[SevenNet-0 (machine-learned potential)] Zr₃TaMo₈ (space group R3m, no. 160): volume per atom = 18.2 Å3/atom
[PET-OMat-S (machine-learned potential)] Mo₃Ru₄Zn (space group R-3m, no. 166): volume per atom = 14.6 Å3/atom
[DFT (PBEsol)] Sr₆N₂BiP (space group Fm-3m, no. 225): volume per atom = 26.5 Å3/atom
[HISS] NiAs-type beryllium selenide: volume per atom = 14.6 Å3/atom
[DFT (r2SCAN)] Cs₄RbAgO₂Se (space group P4/mmm, no. 123): volume per atom = 36.8 Å3/atom
[BEEF-vdW] LiYbSe2 (space group R-3m): volume per atom = 22.6 Å3/atom
[DFT (r2SCAN)] cubic perovskite potassium niobate, uniaxial strain ε = -0.5% along [001]: volume per atom = 12.7 Å3/atom; vs observed: unstrained KNbO3 (P4mm): volume 12.98 Å³/atom (diffraction)
[hybrid DFT (HSE06)] Zr₈Mo (space group I4/mmm, no. 139): volume per atom = 22.3 Å3/atom
[DFT (r2SCAN)] Au₄Cu₃Hg (space group I4/mmm, no. 139): volume per atom = 15.8 Å3/atom
[DFT (PBEsol)] cubic K2SnCl6 (space group Fm-3m), -2.25% uniaxial strain along [110]: volume per atom = 26.8 Å3/atom; vs observed: unstrained K2SnCl6 (Fm-3m): volume 27.45 Å³/atom (diffraction)
[EAM (force field)] Au₃Al (space group I4/mmm, no. 139): volume per atom = 16.9 Å3/atom
[PET-MAD-S 1.6 (machine-learned potential)] PbZn4S3Se2 (space group Imm2): volume per atom = 23.4 Å3/atom
[rVV10] C₁₈H₈N₄O₂ (space group C2/m, no. 12), uniaxial strain ε = -2% along [100]: volume per atom = 9.6 Å3/atom; vs observed: unstrained C18H8N4O2 (C2/m): volume 10.04 Å³/atom (296 K, diffraction)
[DFT (PBEsol)] Y₃FeSn (space group Pm-3m, no. 221): volume per atom = 25.4 Å3/atom
[DFT (r2SCAN)] Ge₇C (space group P-43m, no. 215), -0.8% equibiaxial strain in (111): volume per atom = 19.5 Å3/atom
[DFT (PBEsol)] In₃Al₂B₂N₇ (space group I4mm, no. 107), under 6 GPa: volume per atom = 9.8 Å3/atom